Within PBEsol+DMFT at 600 K with a fixed double counting, paramagnetic, FeNiAl2 (Fm-3m) (double counting: fixed, kelvin: 600) is found to have a calculated paramagnetic-phase band gap from dynamical mean-field theory of 0.0 eV, a DMFT mass renormalization of 1.8, a Sommerfeld parameter γ per f.u. in dynamical mean-field theory (DMFT) of 10.6 mJ/(mol K²), a DMFT long-time local moment along one axis in the paramagnetic state, maximum over sites of 0.5 μB and a maximum root-mean-square z component of the instantaneous local moment in DMFT of 1.68 μB. VCO3 (R-3c, no. 167) was studied in r²SCAN, where its calculated band-gap energy equals 1.78 eV. OsTh (P63/mmc, no. 194) was studied in r2SCAN+rVV10, where its ΔH_f equals 0.17 eV/atom. sodium orthostannate (P-43m, no. 215) was studied in r²SCAN, where its mass per unit volume equals 3.55 g/cm3, its E_hull (compound itself excluded from the hull) equals 232 meV per atom and its cohesive energy (E_coh) equals 3.61 eV/atom. Within HSE, MoLaSbO6 (P-421m, no. 113) is found to have a calculated band-gap energy of 4.01 eV. LuTlCsF5 (P-1, no. 2) was studied in GGA-PBE, where its mass per unit volume equals 6.15 g/cm3 and its cohesive energy (E_coh) equals 4.73 eV/atom. Rh7La2Ba2 (P-3m1, no. 164) was studied in r²SCAN, where its average volume per atom equals 22.1 Å³ per atom. AlNiLuSi2 (I-4m2, no. 119) was studied in r²SCAN, where its magnetic moment per atom equals 0.00 μB/atom. Within r²SCAN, Cd(AsF6)F (Pmma) (no spin) is found to have a mass per unit volume of 3.92 g/cm3 and a cohesive energy (E_coh) of 3.46 eV/atom. KMoF4 (C2/c) was studied in HSE, where its calculated minimum vertical gap between the valence and conduction bands equals 3.68 eV. CaB2C6 (Fmm2, no. 42) was studied in r²SCAN, where its mass per unit volume equals 2.16 g/cm3, its cohesive energy (E_coh) equals 6.90 eV/atom and its DOS(E_F) equals 0.01 per eV per atom. CsSiON (Pca21, no. 29) was studied in HSE, where its calculated minimum vertical gap between the valence and conduction bands equals 3.87 eV. Within r2SCAN+rVV10, BiAgCs2F11 (P1, no. 1) (remark: the magnetic order is undecided) is found to have a largest local moment of 0.48 μB, a saturation magnetisation μ_0M_s of 0.04 T and an energetic preference for ferromagnetism over the lowest-lying alternative ordering of 0.0 meV per magnetic atom. Within r²SCAN, BeCN2 (Cmc21, no. 36) (spin polarisation off) is found to have a mass per unit volume of 2.70 g/cm3 and a cohesive energy (E_coh) of 5.84 eV/atom. As measured, NaBrO3 (P213) has a formation enthalpy of -334.1 kJ/mol (298.15 K, National Bureau of Standards evaluation of thermochemical measurements). NaBrO3 (P213) was studied in r²SCAN, where its ΔH_f equals -0.61 eV/atom. Within r2SCAN+U, Fe5O(OH)3F6 (P1) (remark: the magnetic order is undecided) is found to have a magnetic moment per atom of 0.00 μB/atom. Within the learned potential PET-MAD, at its own relaxed structure and not DFT's, copper molybdate (P-1, no. 2) is found to have a volume V after geometry optimisation with a machine-learned force field of 16.09 Å³ per atom, a formation energy from a machine learning potential at its own optimized geometries of -1.560 eV/atom and a ML-potential decomposition energy (negative if stable, all structures relaxed with the same potential) of 51 meV per atom. Within DD-r2SCANH, Na2B4O10C2 (P1, no. 1) is found to have an offset of the lowest direct gap above the band gap computed with DD-r²SCANH of 0.00 eV. CrB3P5 (P3m1, no. 156) was studied in r²SCAN, where its bulk modulus K equals 162 GPa. La3BN4 (Pnma, no. 62) was studied in r2SCANh, where its ΔH_f equals -1.57 eV/atom. LiVTe2 (C2/m) was studied in r²SCAN, where its mass per unit volume equals 5.54 g/cm3, its E_hull (compound itself excluded from the hull) equals 23 meV per atom, its cohesive energy (E_coh) equals 3.48 eV/atom and its DOS(E_F) equals 0.31 per eV per atom. InLuO3 (Pnma, no. 62) was studied in HSE, where its calculated minimum vertical gap between the valence and conduction bands equals 4.11 eV. V2ThSrO8 (I-4m2, no. 119) was studied in DD-r2SCANH with spin-orbit coupling, where its calculated band-gap energy equals 5.70 eV. Li3B2C6 (P6/mmm) was studied in GGA-PBE, where its average volume per atom equals 7.8 Å³ per atom. SrRh2H6 (Fd-3m) was studied in r²SCAN, where its QTAIM atomic charge q(H) equals -0.31 e. Within r²SCAN, Pt2KSi (P4/mmm, no. 123) (spin polarisation off) is found to have an average volume per atom of 22.1 Å³ per atom. Sn2K2Se5 (C2/c, no. 15) was studied in r2SCAN+rVV10, where its ΔH_f equals -0.86 eV/atom. Within r²SCAN, antiperovskite AlSm3C (remark: 4f moments left out) is found to have a magnetic moment per atom of 0.00 μB/atom. Within r²SCAN, Ga4Nb (Cm, no. 8) is found to have a ΔH_f of -0.17 eV/atom. AuYSb2 (P4/nmm, no. 129) was studied in r²SCAN, where its ΔH_f equals -0.71 eV/atom. H30Si14C6O25 (P1, no. 1) was studied in r²SCAN, where its electronic contribution to the dielectric constant equals 1.85. Within r²SCAN, KNbO3 (P63/mmc) is found to have a calculated band-gap energy of 2.17 eV.